DFT results

SSeTl (space group C2), (310) slab by r2SCAN+rVV10 (remark: perhaps lowered by a distortion) → γ_surf 0.28 J/m²
V4W3Al (space group Pmmm) by the Boltzmann equation for a metal (on r2SCAN's electron-phonon coupling, with PBEsol's spin-orbit correction) → electron mean free path λ at 300 K (r2SCAN, with any SOC correction) 5.3 nm, intrinsic (phonon-limited) resistivity ρ at 300 K 32.19 μΩ·cm, 300 K resistivity of 8-nm-wide square nanowires from r2SCAN, corrected for spin-orbit interaction where applicable 29.9 μΩ·cm, r2SCAN Drude scattering time τ of electrons at 300 K, including any SOC correction 14.0 fs, r2SCAN electrical resistivity anisotropy ratio (max/min, including any SOC correction) 2.83, phonon-limited resistivity at 300 K along the most conductive direction (r2SCAN, with any spin-orbit correction) 20.25 μΩ·cm
cryptomelane KMn₆O₁₂ (space group I4/m) by r²SCAN → mean atomic volume 10.8 Å³ per atom
ThPt2 (space group I4/mmm) by r²SCAN → heat of formation -1.33 eV atom⁻¹
Bi2Sb2Te3Se3 (space group R3m), temperature: 600, bands: hse06 by Boltzmann transport with scattering in proportion to the density of states (r2SCAN's bands fitted to HSE06's, with spin-orbit coupling) → thermopower of the undoped material at 600 K with DOS-proportional scattering -36 μV K⁻¹
Bi₅NaO₁₈Ta₄ (space group Cm) by G0W0@r2SCAN (with r2SCAN's spin-orbit coupling added) → calculated direct QP gap (G₀W₀+SOC) 4.47 eV, smallest vertical gap minus band gap by single-shot GW including spin-orbit effects 0.18 eV
Ca7W4O19 (space group C2/m) by a calculation of effective masses (r2SCAN on HSE06's structure, without spin-orbit coupling) → energy separation between the CBM and the opposite-spin conduction band edge 0.00 eV, CB to CB+1 separation ΔE at the CBM k-point 0.13 eV, minimum energy spacing between the highest and second-highest valence bands near the band edge 0.01 eV, hole effective mass in the lightest direction 5.41 m_e, maximum eigenvalue of the hole effective-mass tensor 8.97 m_e, magnitude of the exchange splitting of the valence band edge 0.00 eV
Rb2SnAs2O6 (space group R-3m) by r2SCAN+rVV10, calibrated → isomer shift δ(¹¹⁹Sn) 0.18 mm/s
CuS₃Ta (space group Pnma), (101) slab by r²SCAN → γ_surf 0.30 J/m²
Fe₆Ge₆Sc (space group P6/mmm) by r²SCAN → mean atomic volume 13.8 Å³ per atom; vs expt.: volume = 13.66 Å³/atom (diffraction)
CuLaSi₃Sr (space group Cmmm) by r²SCAN → bulk elastic modulus 80 GPa
Mn₃Sn₂ (space group Pnma) by r²SCAN → mean atomic volume 18.5 Å³ per atom
cubic spinel cadmium dichromium tetraoxide by r2SCAN+U → highest magnetic moment on any atom 2.49 μB, μ_0M 0.87 T, E(lowest non-FM order) − E(FM) 2 meV per magnetic atom
HfMgPt₂ (space group Fm-3m) by r²SCAN → mean atomic volume 17.0 Å³ per atom
mercury pyroantimonate (space group Fd-3m) by r2SCAN+rVV10 → bulk elastic modulus 183 GPa
CaCuIn₅ (space group P4/mmm) by r²SCAN → net spin moment 0.00 μ_B/atom
Cd₃O₂Sc₉ (space group P-3m1) by r²SCAN → bulk elastic modulus 85 GPa
Zn5Se4S (space group R3m) by r2SCAN+rVV10 → mass per unit volume 5.14 g cm⁻³, energy relative to competing phases 8 meV atom⁻¹, energy of cohesion 3.08 eV atom⁻¹
MoNa₃O₄ (space group Pmn2₁), temperature: 300 by HSE06 (remark: without scattering by spins, k-mesh untested) → BTE-calculated κ_latt in the direction of easiest heat flow at 300 K (DFT-HSE06) 4.04 W/(m·K), isotopically pure mean κ_L at 300 K (HSE06, BTE) 3.67 W/(m·K), κ_L along a at 300 K (HSE06, BTE) 4.04 W/(m·K), lattice thermal conductivity along the b axis at 300 K from the Boltzmann transport equation with HSE06 2.98 W/(m·K), κ_L along c at 300 K (HSE06, phonon BTE) 3.92 W/(m·K)
CrTe₆Ti₃ (space group R-3), (2-1-13) slab by r²SCAN → γ_surf 0.39 J/m²
Nb₅RhTa₆ (space group Immm), (100) slab by r²SCAN → γ_surf 2.47 J/m²
Al₂B₂Rh₃ (space group Cmmm) by r²SCAN → G 70 GPa, Young modulus 189 GPa
Co₃Sc₂V (space group R-3m) by r²SCAN → G 66 GPa, Young modulus 174 GPa
spinel mercury thioindate by r²SCAN → mass per unit volume 5.66 g cm⁻³, energy relative to competing phases -27 meV atom⁻¹, energy of cohesion 3.08 eV atom⁻¹; vs expt.: density = 5.79 g/cm³ (spinel)